First-principles data

β-Li2TiO3 [#15] by r²SCAN -> atomic volume 8.8 A^3/atom [observed: volume 8.86 Å³/atom (diffraction)]
pyrite-type PdN2 [#205] by r²SCAN -> atomic volume 10.6 A^3/atom
monoclinic Ge3AsP2 [#12] by r2SCAN+rVV10 -> atomic volume 22.2 A^3/atom
Cu2CdSiSe2S2 [Fmm2] by r²SCAN -> atomic volume 20.7 A^3/atom
hexagonal Mg3BN3 [#176] by r²SCAN -> atomic volume 10.1 A^3/atom [observed: Mg3BN3 (P63/mmc): volume 12.46 Å³/atom (diffraction)]
rhombohedral perovskite CsGeCl3 by r2SCAN+rVV10 -> atomic volume 30.8 A^3/atom
rhombohedral Sr3TbRhO6 [#167] by r²SCAN -> atomic volume 14.3 A^3/atom
selenospinel CuRh2Se4 by r²SCAN -> atomic volume 19.5 A^3/atom